Simulation summary

PET-OMATPES (a learned potential that was trained on r2SCAN), at its own relaxed structure and not DFT's gives gamma′-tetrairon nitride (No. 221) a volume of 10.9 Å³ per atom. Experimentally, Fe4N (P-43m) has a volume of 10.89 Å³/atom (diffraction).

HSE06+D3 gives rhombohedral Bi2Te3 (R-3m) a volume of 32.4 Å³ per atom. Experiment gives it a volume of 33.95 Å³/atom (diffraction).

BLYP gives NZP-type RbTi2(PO4)3 a volume of 13.9 Å³ per atom. Measurements on it find a volume of 12.97 Å³/atom (295 K, diffraction).

vdW-DF-cx gives L21 Pd2HfIn a volume of 17.2 Å³ per atom.

r2SCAN+rVV10 gives La3CuGeSe7 (No. 173) a volume of 25.5 Å³ per atom. In the lab, it shows a volume of 25.46 Å³/atom (diffraction).

SCAN predicts that BaV2O5(SeO3) (No. 62) has a volume of 14.0 Å³ per atom. When it is measured, the volume is 14.02 Å³/atom (296 K, diffraction).

PET-OMATPES (a learned potential that was trained on r2SCAN), at its own relaxed structure and not DFT's gives NbCo3 intermetallic (No. 186) a volume of 12.7 Å³ per atom.

PBE0 predicts that the cobalt iron silicide Co2FeSi (No. 225) has a volume of 11.1 Å³ per atom.

optB88-vdW gives xenotime holmium orthophosphate a volume of 11.9 Å³ per atom. When HoPO4 (I41/amd) is measured, the volume is 11.86 Å³/atom (diffraction).

DFT-PBEsol predicts that GGG (gadolinium gallium garnet) has a volume of 11.8 Å³ per atom. Experimentally, it has a volume of 11.87 Å³/atom (diffraction).

HSE06+D3 predicts that Rh2TiSn intermetallic (No. 139) has a volume of 14.7 Å³ per atom.

BEEF-vdW predicts that hcp Cd (P63/mmc) has a volume of 23.7 Å³ per atom. In experiments on it, the volume is 21.59 Å³/atom (diffraction).

B3LYP gives hematite (iron sesquioxide) a volume of 10.3 Å³ per atom. In experiments on it, the volume is 10.06 Å³/atom (diffraction).

MACE-MPA-0 (a learned potential that was trained on PBE), at its own relaxed structure and not DFT's predicts that B2 ScAg has a volume of 20.4 Å³ per atom. Experiment gives it a volume of 19.86 Å³/atom (diffraction).

vdW-DF2 gives Rb3Ta2AsS11 (No. 9) a volume of 28.6 Å³ per atom. Measurements on it find a volume of 25.67 Å³/atom (100 K, diffraction).

r2SCAN+D3 gives NbS2Cl2 (No. 12) a volume of 21.6 Å³ per atom. Measurements on it find a volume of 21.75 Å³/atom (diffraction).